Simulation summary

At the r2SCAN+U level, the lithium chromium oxide Li2Cr5O7 (P-1) shows a formation enthalpy of -2.09 eV/atom. At the r2SCAN+rVV10 level, the barium phosphide Ba3P14 (P3) shows a density ρ of 3.22 g cm⁻³ and a cohesive energy E_c of 3.83 eV/atom. At the PBE level, Nb2Zr3Si3C (P63/mcm) shows a net spin moment of 0.00 μ_B/atom. At the HSE06 level, chalcopyrite magnesium silicon arsenide shows an atomic volume of 23.4 Å³/atom. According to r2SCAN+U, AgMnSbBr6 (Pnn2) has a maximum local magnetic moment of 4.56 Bohr magnetons, a magnetisation μ_0M of 0.00 T and an energetic preference for ferromagnetism over the lowest-lying alternative ordering of -2 meV per magnetic atom. At the rev-vdW-DF2 level, KPt2Sn2 intermetallic (R-3m) shows a net spin moment of 0.00 μ_B/atom. According to HSE06, BaP2O6 (barium metaphosphate) (Pc) has a theoretical E_gap of 7.23 eV. According to PBE, LiNbO3-type lead nickelate has a net spin moment of 0.00 μ_B/atom. According to HSE06, CsAlCl4 (cesium tetrachloroaluminate) (I4/mcm) has a theoretical E_gap of 6.33 eV. At the r²SCAN level, BaPoTeO6 (P-6c2) shows a decomposition energy ΔE_d (compound minus competing phases) of 27 meV atom⁻¹. According to r2SCAN+rVV10, the sodium palladium bromide Na2PdBr5 (P1) has a density ρ of 4.14 g cm⁻³, a decomposition energy ΔE_d (compound minus competing phases) of 50 meV atom⁻¹ and a cohesive energy E_c of 2.79 eV/atom. At the rev-vdW-DF2 level, OsN2Br2 (Fmm2) shows an atomic volume of 22.1 Å³/atom. According to r²SCAN, TlSbSe2 (R-3m) has a density ρ of 6.97 g cm⁻³ and a cohesive energy E_c of 2.81 eV/atom. According to HSEsol, thallium indium disulfide-III (P63/mmc) has a net spin moment of 0.00 μ_B/atom. At the r²SCAN level, the lanthanum yttrium beryllium oxide LaYBeO4 (P21/c) shows a net spin moment of 0.00 μ_B/atom. At the PBE level, Y2Hf5O13 (P-1) shows a net spin moment of 0.00 μ_B/atom. According to r²SCAN, NaPd2O4 (Pm) has an atomic volume of 13.2 Å³/atom. According to r2SCAN+U, the strontium iron oxide Sr7Fe2O10 (R-3m) has a maximum local magnetic moment of 3.69 Bohr magnetons, a magnetisation μ_0M of 0.00 T and an energetic preference for ferromagnetism over the lowest-lying alternative ordering of -89 meV per magnetic atom. At the r2SCAN+rVV10 level, α-calcium hydride shows a density ρ of 2.00 g cm⁻³, a decomposition energy ΔE_d (compound minus competing phases) of -365 meV atom⁻¹ and a cohesive energy E_c of 2.99 eV/atom. Experiment gives it a density of 1.9 g/cm³ (298 K) and a cohesive energy of 2.75 eV per atom. According to PBEsol+DMFT at 600 K, paramagnetic, perovskite VCdO3 (double counting: following, kelvin: 600) has a charge gap of the paramagnetic DMFT solution of 0.0 eV, a DMFT mass enhancement 1/Z of 2.1, a DMFT-calculated electronic heat capacity coefficient per f.u. of 15.8 mJ/(mol K²), a largest dynamically screened local magnetic moment along a single axis in the paramagnetic phase (DMFT) of 0.6 Bohr magnetons and a maximum root-mean-square z component of the instantaneous local moment in DMFT of 1.58 Bohr magnetons. According to HSE06, the potassium iron fluoride K4Fe3F12 (R-3m) has an atomic volume of 14.5 Å³/atom. Measurements on K4Fe3F12 (R-3m) find a volume of 14.18 Å³/atom (296 K, diffraction). At the r2SCAN+rVV10 level, the rubidium aluminum antimonide Rb6AlSb3 (P21/m) shows a minimum optical phonon frequency at q = 0 of 27 1/cm and a maximum zone-center phonon frequency with LO-TO splitting of 339 1/cm. According to r²SCAN, LuIr (Fm-3m) has an atomic volume of 21.1 Å³/atom. Measurements on LuIr (Pm-3m) find a volume of 18.46 Å³/atom (diffraction). According to r2SCAN+U, the potassium sodium nickel fluoride KNaNiF5 (Pmmm) has an atomic volume of 14.8 Å³/atom.